DFT results

[PBE] Fe2Pt3Pd3 (Cmmm), at 20 GPa: cell volume per atom = 14 Å3/atom
[MACE-MPA-0 (machine-learned potential)] tetragonal Cu2CoMnO4 (copper cobalt manganese oxide) (I-4m2), biaxial ε∥ = +0.5%, (001) plane (remark: doubtful: it relaxed to a cell whose proportions differ from the given one's by over 8%): cell volume per atom = 11 Å3/atom
[r2SCAN] cubic Cs2KAlI6 (cesium potassium aluminum iodide) (Fm-3m): cell volume per atom = 45 Å3/atom
[LDA] trigonal BiGaSe2Te (P3m1), at 0.5 gigapascals: cell volume per atom = 25 Å3/atom
[PBE+D3(BJ)] trigonal SnMoSe4 (tin molybdenum selenide) (P-3m1): cell volume per atom = 22 Å3/atom
[AM05] B2 WMo, starting from the CsCl-type structure: cell volume per atom = 15 Å3/atom
[PET-OMAD-S (machine-learned potential)] cubic mercury(II) fluoride (HgF2) (Fm-3m): cell volume per atom = 14 Å3/atom; vs observed: volume 14.17 Å³/atom (diffraction)
[PBE] Cs2Sn2Cl3I3 (Pmmm): cell volume per atom = 43 Å3/atom
[r2SCAN] trigonal Mo-W-Ni compound MoWNi (P3m1): cell volume per atom = 14 Å3/atom
[SevenNet-l3i5 (machine-learned potential)] WCoNi2 (F-43m): cell volume per atom = 12 Å3/atom
[CHGNet 0.3.0 (machine-learned potential)] Ga4As3Bi (Pmm2), at 6 GPa (remark: doubtful: it relaxed to a cell whose proportions differ from the given one's by over 8%): cell volume per atom = 23 Å3/atom
[PBEsol] hexagonal La-Ga compound LaGa2 (P6/mmm): cell volume per atom = 23 Å3/atom; vs observed: volume 23.79 Å³/atom (diffraction)
[PBE] tetragonal SnSb2S2Te2 (I-4m2): cell volume per atom = 29 Å3/atom
[MEAM (force field)] tetragonal Mn-Co-Ni compound MnCoNi6 (P4/mmm), biaxial ε∥ = -1.6%, (001) plane: cell volume per atom = 11 Å3/atom
[MACE-MPA-0 (machine-learned potential)] trigonal Ga5AlN6 (gallium aluminum nitride) (P3m1), uniaxial strain ∥ [11-20]: -0.5%: cell volume per atom = 11 Å3/atom
[PBE] tetragonal Cu-In compound CuIn (P4/mmm), P4/mmm symmetry prior to optimization: cell volume per atom = 18 Å3/atom
[MACE-MPA-0 (machine-learned potential)] orthorhombic Ta2VSi6 (tantalum vanadium silicide) (C222): cell volume per atom = 14 Å3/atom
[MACE-MPA-0 (machine-learned potential)] tetragonal Pb2ZrSnO6 (lead zirconium tin oxide) (P4mm): cell volume per atom = 15 Å3/atom
[PBEsol] RbLiTa2O6 (Fm-3m), at 2.5 GPa: cell volume per atom = 12 Å3/atom
[PW91] hexagonal SnGe (tin germanide) (P63mc): cell volume per atom = 30 Å3/atom
[PET-OMAD-S (machine-learned potential)] BeLa2Sb2Te (P-6m2): cell volume per atom = 37 Å3/atom
[RPBE] orthorhombic CdHgSSe (Pmm2), biaxial ε∥ = +3.6%, (001) plane: cell volume per atom = 30 Å3/atom
[Stillinger-Weber (force field)] tetragonal CdZn2S3 (cadmium zinc sulfide) (I-4m2), biaxial ε∥ = +1%, (001) plane: cell volume per atom = 22 Å3/atom
[GFN1-xTB (tight binding)] orthorhombic B4NPAs2 (Pmm2), at 1.5 gigapascals: cell volume per atom = 14 Å3/atom